{"compound": "C8H7BrO2Ru", "space_group": "P-1", "measured": "volume 12.71 Å³/atom (298 K, diffraction)", "method": "rVV10", "V/N [Å3/atom]": 11.8}
{"compound": "Co2La2Mg", "space_group": "Cmmm", "system": "-2.4% uniaxial strain along [001]", "method": "SevenNet-l3i5 (machine-learned potential)", "V/N [Å3/atom]": 23.4}
{"compound": "Se", "space_group": "C2221", "measured": "Se (P21/c): volume 30.13 Å³/atom (diffraction)", "method": "rev-vdW-DF2", "V/N [Å3/atom]": 28.2}
{"compound": "GaNb2C MAX phase", "space_group": "P63/mmc", "system": "+2.4% uniaxial strain along [11-20]", "method": "DFT (r2SCAN)", "V/N [Å3/atom]": 14.6}
{"compound": "ordered Cd0.5Zn0.5S", "space_group": "P4/mmm", "method": "DFT (r2SCAN)", "V/N [Å3/atom]": 18.4}
{"compound": "ordered Sn0.6Ge0.4", "space_group": "Cm", "method": "PET-MAD-S 1.6 (machine-learned potential)", "V/N [Å3/atom]": 24.1}
{"compound": "wurtzite-stannite ZnCu2GeS4", "space_group": "Pmn21", "system": "-1.6% uniaxial strain along [010]", "method": "DFT-PBEsol", "V/N [Å3/atom]": 18.2}
{"compound": "In3Al2Sb5", "space_group": "R3m", "method": "DFT (r2SCAN)", "V/N [Å3/atom]": 32.9}
{"compound": "PtIrLaCa", "space_group": "Amm2", "method": "vdW-DF-C09", "V/N [Å3/atom]": 22.6}
{"compound": "ScYSe3", "space_group": "P21/m", "method": "DFT (LDA)", "V/N [Å3/atom]": 24.7}
{"compound": "σ-Ni2P2O7", "space_group": "P21/c", "measured": "volume 10.71 Å³/atom (diffraction)", "method": "DFT-PBEsol", "remark": "not the ground state", "V/N [Å3/atom]": 10.2}
{"compound": "LaCoPtSi2", "space_group": "P4/nmm", "method": "vdW-DF2", "V/N [Å3/atom]": 18.8}
{"compound": "Ni4PtFe3", "space_group": "Pmmm", "system": "+0.5% uniaxial strain along [100]", "method": "PET-OMat-S (machine-learned potential)", "V/N [Å3/atom]": 11.9}
{"compound": "Bi2SbGaS6", "space_group": "R3m", "system": "at 3 GPa", "method": "SevenNet-l3i5+D3(BJ) (machine-learned potential)", "V/N [Å3/atom]": 21.5}
{"compound": "Ir4Ta4CaBa3", "space_group": "I4mm", "method": "PET-MAD-S 1.6 (machine-learned potential)", "V/N [Å3/atom]": 27.4}
{"compound": "Cr2Ti4W2Ta", "space_group": "C2/m", "method": "DFT (r2SCAN)", "V/N [Å3/atom]": 15.4}